HSE06@PBE gives a 2D form of GeSe (germanium selenide) (under an in-plane biaxial strain of +1.6%) a calculated band gap of 1.42 eV.
rigid-ion Morse (force field) gives Zn3Mg2O5 [R-3m] a volume of 9.2 Å³ per atom.
DFT (PBE) gives NbSiCSn [Cm] a density of states within about 0.4 eV of the Fermi level of 0.452 states/eV per atom.
DFT (PBE) gives anti-ThCr2Si2-type BiLa2O2 (remark: doubtful) a density of states within about 0.2 eV of the Fermi level of 0.157 states/eV per atom.
GW (G0W0 from PBE) gives SiO2 [Fd-3m] a calculated band gap of 8.39 eV. When SiO2 (phase not stated) is measured, the band gap is 9.0 eV (300 K).
DFT (PBEsol) gives Ni3Mg3As4 [P-43m] a lattice constant a of 5.650 Å, a density of 5.051 g/cm³ and a mean distance to the nearest neighbour of 2.429 Å.
DFT (LDA) gives Mg2SSe [P3m1] a calculated band gap of 2.80 eV.
DFT (PBE) predicts that hexagonal cadmium selenide has a volume of 29.6 Å³ per atom. In experiments on CdSe (P63mc), the volume is 28.05 Å³/atom (diffraction).
DFT (LDA) gives CuSr2O4 [I4/mmm] (+1.5% strain applied along the [001] axis) a lattice constant a of 3.779 Å, a lattice constant c of 12.25 Å, a density of 5.748 g/cm³, a mean distance to the nearest neighbour of 2.066 Å, a shortest distance from Cu to its first shell of neighbours of 1.889 Å and a longest distance from Cu to its first shell of neighbours of 1.917 Å. In experiments on unstrained CuSr2O4 (I4/mmm), a = 3.795, c = 12.507 Å (oxygen content 4-δ).
PBE+U predicts that Ni3Fe6SmGd2 [R-3m] has a volume of 15.5 Å³ per atom.
DFT (PBEsol) predicts that TaNbCN [Amm2] (started as Amm2) (remark: doubtful) has a density of states within about 0.4 eV of the Fermi level of 0.436 states/eV per atom.
DFT (PBE) gives alpha-gallium(III) oxide [R-3c] a volume of 10.1 Å³ per atom. As measured, Ga2O3 (C2/m) has a volume of 10.44 Å³/atom (273 K, diffraction).